Simulation summary

CoNiSi4 (C2/m), uniaxial strain ∥ [001]: +3%, transverse dimensions constant; PBE; density of states within about 0.4 eV of the Fermi level: 0.212 states/eV per atom; energy relative to the unstrained cell: 8.913 meV/atom; uniaxial stress, positive in tension: 7.123 GPa
VRuNb2O8 (Immm), +1% biaxial strain parallel to (001); PBEsol (remark: doubtful); density of states within about 0.4 eV of the Fermi level: 0.520 states/eV per atom; spin polarisation near the Fermi level: 59.11 %; largest spin moment on one atom: 1.165 μB; energy relative to the unstrained cell: 3.627 meV/atom; mean in-plane stress, positive in tension: 5.681 GPa
WSiC2 (P3m1); r2SCAN; density of states within about 0.4 eV of the Fermi level: 0.318 states/eV per atom
SnSi11 (P3m1); PBEsol; density of states within about 0.4 eV of the Fermi level: 0.081 states/eV per atom
Cr2MnSb3 (P-3m1), +0.5% biaxial strain parallel to (0001); PBEsol; density of states within about 0.4 eV of the Fermi level: 0.632 states/eV per atom; spin polarisation near the Fermi level: 8.18 %; largest spin moment on one atom: 2.799 μB; energy relative to the unstrained cell: 0.471 meV/atom; mean in-plane stress, positive in tension: 0.836 GPa
MoSTe (F-43m); LDA; density of states within about 0.4 eV of the Fermi level: 0.658 states/eV per atom
Zr2Mo2C3Si (P6_3mc), uniaxial strain ∥ [1-100]: +1.5%, transverse dimensions constant; r2SCAN; density of states within about 0.4 eV of the Fermi level: 0.366 states/eV per atom; energy relative to the unstrained cell: 3.472 meV/atom; uniaxial stress, positive in tension: 5.613 GPa
Ta2NbAl9 (Fmmm); r2SCAN; density of states within about 0.4 eV of the Fermi level: 0.149 states/eV per atom
Al3C2Si (P6_3/mmc), keeping the Ti3C2Si lattice; PBEsol; density of states within about 0.4 eV of the Fermi level: 0.357 states/eV per atom
HfTi2TaO8 (Imm2), keeping the HfTi2VO8 lattice; WC; density of states within about 0.4 eV of the Fermi level: 0.398 states/eV per atom; spin polarisation near the Fermi level: 48.59 %; largest spin moment on one atom: 0.412 μB
ZrW5N6 (C2/m), keeping the ZrNb5N6 lattice; PBEsol; density of states within about 0.4 eV of the Fermi level: 0.552 states/eV per atom
CrVO4 (Pmn21); PBEsol; density of states within about 0.4 eV of the Fermi level: 0.475 states/eV per atom; largest spin moment on one atom: 1.766 μB [expt.: CrVO4 (Cmcm): ordered moment 2.1 μB (powder, for Cr, 4.2 K, low-resolution neutron diffraction)]
TaWMo2Se8 (Pmm2), ε_biax = +2.4% in the (010) plane, all other strains zero; PBE+D3(BJ) (remark: doubtful); density of states within about 0.4 eV of the Fermi level: 0.262 states/eV per atom
La5In3 (P63/mcm); LDA; density of states within about 0.4 eV of the Fermi level: 1.485 states/eV per atom
Si7C3Ge4 (R3m), -3% biaxial strain in the (0001) plane; GFN1-xTB (tight binding); density of states within about 0.4 eV of the Fermi level: 0.159 states/eV per atom
Ag2In (Pmm2), ε_biax = +2.4% in the (100) plane, all other strains zero; PBE; density of states within about 0.4 eV of the Fermi level: 0.312 states/eV per atom; mean in-plane stress, positive in tension: 2.849 GPa
NiAl6 (Cmcm); PBEsol; density of states within about 0.4 eV of the Fermi level: 0.426 states/eV per atom
Pb4Cd2Se4TeS (Amm2); PBEsol (remark: doubtful); density of states within about 0.4 eV of the Fermi level: 0.065 states/eV per atom
InVTe4 (P2_1/m), magnetic ordering: ferromagnetic; PBE; density of states within about 0.4 eV of the Fermi level: 0.592 states/eV per atom; spin polarisation near the Fermi level: 30.20 %; largest spin moment on one atom: 1.736 μB
Zn3Al2Ge3N8 (Pm), -2.4% uniaxial strain along [100], other dimensions held; PBE; density of states within about 0.4 eV of the Fermi level: 0.139 states/eV per atom
HfTi3Si4 (P2_1/m), P21/m ordering, 40% unlike pairs; PBE; density of states within about 0.4 eV of the Fermi level: 0.397 states/eV per atom; energy relative to the P21/m order with 30% unlike pairs: -1.459 meV/atom
La3FeAl2O9 (P4/mmm), -1.2% biaxial strain parallel to (001); PBEsol; density of states within about 0.4 eV of the Fermi level: 0.169 states/eV per atom; spin polarisation near the Fermi level: -53.33 %; largest spin moment on one atom: 1.930 μB; energy relative to the unstrained cell: 4.191 meV/atom; mean in-plane stress, positive in tension: -5.272 GPa
Mn3NiCu2Al6 (P2/m); PBEsol; density of states within about 0.4 eV of the Fermi level: 0.470 states/eV per atom; spin polarisation near the Fermi level: -15.32 %; largest spin moment on one atom: 2.131 μB
VReS2Te2 (Pm); PBE+D3(BJ); density of states within about 0.4 eV of the Fermi level: 0.492 states/eV per atom